DFT results

Task: estimate the MS2 result for a sheet of SnS2 (remark: doubtful: it includes the strain energy of another functional's geometry).
Answer: ΔE<sub>f</sub> -0.5 eV per atom

Q: What does DFT-PBEsol give for Cs2SnBr3Cl3 (space group R3m) (1 + 1 superlattice)?
A: The ΔE<sub>f</sub> is -1.5 eV per atom.

Q: What does PET-OMat-S (machine-learned potential) give for SrPd2Ge2 (space group I4/mmm)?
A: The ΔE<sub>f</sub> is -0.7 eV per atom.

Task: estimate the PET-OMat-S (machine-learned potential) result for AlGaSb2 (space group P3m1).
Answer: ΔE<sub>f</sub> -0.1 eV per atom

Task: estimate the SCAN result for TaN (space group I4<sub>1</sub>md) (remark: doubtful: it includes the strain energy of another functional's geometry).
Answer: ΔE<sub>f</sub> -1.2 eV per atom
As measured, TaN (phase not stated) has a formation enthalpy of -58.2 kcal/mol (298 K).

Q: What does DFT-PBEsol give for Li4Ag2BiSb (space group P-4m2) (3 + 3 superlattice)?
A: The ΔE<sub>f</sub> is -0.4 eV per atom.

Task: estimate the PW91 result for Ag5CuInSn (space group Pmm2) (1 + 1 superlattice) (remark: doubtful: it includes the strain energy of another functional's geometry).
Answer: ΔE<sub>f</sub> 0.0 eV per atom

Q: What does DFT (LDA) give for RuIrCo (space group P3m1)?
A: The ΔE<sub>f</sub> is 0.1 eV per atom.

Q: What does PET-OMat-S (machine-learned potential) give for Hf<sub>3</sub>Zr<sub>3</sub>C<sub>2</sub>N<sub>2</sub> (space group Pm) (superlattice period 2 + 2)?
A: The ΔE<sub>f</sub> is -1.2 eV per atom.

Task: estimate the DFT-PBE result for Al2MnNi (space group P4/mmm).
Answer: ΔE<sub>f</sub> -0.5 eV per atom

Q: What does DFT-PBE give for Cu3Se2 (space group P4mm)?
A: The ΔE<sub>f</sub> is -0.1 eV per atom.
In experiments on Cu3Se2 (P-421m), the formation enthalpy is -98.9 kJ/mol, or -0.205 eV/atom (powder, 298.15 K, calorimetry).

Task: estimate the DFT (LDA) result for In2Ga2P2BiSb (space group P3m1) (2 + 2 superlattice).
Answer: ΔE<sub>f</sub> 0.0 eV per atom

Task: estimate the DFT (LDA) result for EuGe<sub>2</sub> (space group P6/mmm).
Answer: ΔE<sub>f</sub> -0.6 eV per atom

Task: estimate the DFT-PBEsol result for YGe<sub>2</sub> (space group P6/mmm).
Answer: ΔE<sub>f</sub> -0.6 eV per atom

Task: estimate the optB86b-vdW result for HfTiZr2N4 (space group Cm) (1 + 1 superlattice) (remark: doubtful: it includes the strain energy of another functional's geometry).
Answer: ΔE<sub>f</sub> -2.0 eV per atom

Task: estimate the r2SCAN+rVV10 result for HfZrTi<sub>2</sub>N<sub>4</sub> (space group Cm) (superlattice period 1 + 1) (remark: doubtful: it includes the strain energy of another functional's geometry).
Answer: ΔE<sub>f</sub> -2.0 eV per atom

Task: estimate the WC result for GaAlSe3 (space group Cc) (remark: doubtful: it includes the strain energy of another functional's geometry).
Answer: ΔE<sub>f</sub> -0.7 eV per atom

Q: What does DFT-PBE give for ZrTiGe2 (space group Pmma) (remark: doubtful: it includes the strain energy of another functional's geometry)?
A: The ΔE<sub>f</sub> is -0.5 eV per atom.

Task: estimate the DFT-r2SCAN result for AgNbO<sub>3</sub> (space group R-3c).
Answer: ΔE<sub>f</sub> -2.1 eV per atom

Q: What does DFT-PBE give for Pb<sub>5</sub>SnSe<sub>6</sub> (space group C2/m) (remark: doubtful: it includes the strain energy of another functional's geometry)?
A: The ΔE<sub>f</sub> is -0.5 eV per atom.

Task: estimate the SCAN result for TiNbCo<sub>2</sub>Pt<sub>2</sub>Al<sub>2</sub> (space group Pmmm) (superlattice period 1 + 1) (remark: doubtful: it includes the strain energy of another functional's geometry).
Answer: ΔE<sub>f</sub> -0.7 eV per atom

Q: What does PET-OMat-S (machine-learned potential) give for PtNiGe<sub>2</sub> (space group Pmn2<sub>1</sub>)?
A: The ΔE<sub>f</sub> is -0.4 eV per atom.

Q: What does PET-OMat-S (machine-learned potential) give for Ta<sub>3</sub>Nb<sub>3</sub>Sb<sub>2</sub> (space group R32) (superlattice period 1 + 1)?
A: The ΔE<sub>f</sub> is -0.2 eV per atom.

Task: estimate the DFT (LDA) result for TiVO4 (space group P-421m) (2 + 2 superlattice) (remark: doubtful: it includes the strain energy of another functional's geometry).
Answer: ΔE<sub>f</sub> -3.1 eV per atom

Q: What does DFT-PBE give for Ga3SbAs2 (space group P3m1)?
A: The ΔE<sub>f</sub> is -0.3 eV per atom.

Task: estimate the PET-OMat-S (machine-learned potential) result for CoIrNi<sub>2</sub>Cu<sub>4</sub> (space group Pc) (superlattice period 2 + 2).
Answer: ΔE<sub>f</sub> 0.0 eV per atom

Task: estimate the DFT-PBE result for LuYO3 (space group P3m1).
Answer: ΔE<sub>f</sub> -3.6 eV per atom

Q: What does rev-vdW-DF2 give for SnPtSe<sub>2</sub>S<sub>2</sub> (space group Cm) (superlattice period 1 + 1)?
A: The ΔE<sub>f</sub> is -0.4 eV per atom.

Q: What does DFT-PBEsol give for YTaO<sub>4</sub> (space group I-4m2)?
A: The ΔE<sub>f</sub> is -3.2 eV per atom.
Measurements on YTaO4 (M' monoclinic, P2/c) find a formation enthalpy of -2067 kJ/mol (powder, 298 K, oxide melt solution calorimetry with literature oxide enthalpies).

Task: estimate the MS2 result for a 2D sheet of HfSTe (remark: doubtful: it includes the strain energy of another functional's geometry).
Answer: ΔE<sub>f</sub> -1.2 eV per atom

Q: What does DFT-PBE give for TiMoSiGe (space group P3m1) (superlattice period 1 + 1)?
A: The ΔE<sub>f</sub> is -0.3 eV per atom.

Q: What does DFT-PBEsol give for HfTaN<sub>2</sub> (space group P-6m2) (remark: doubtful: it includes the strain energy of another functional's geometry)?
A: The ΔE<sub>f</sub> is -1.5 eV per atom.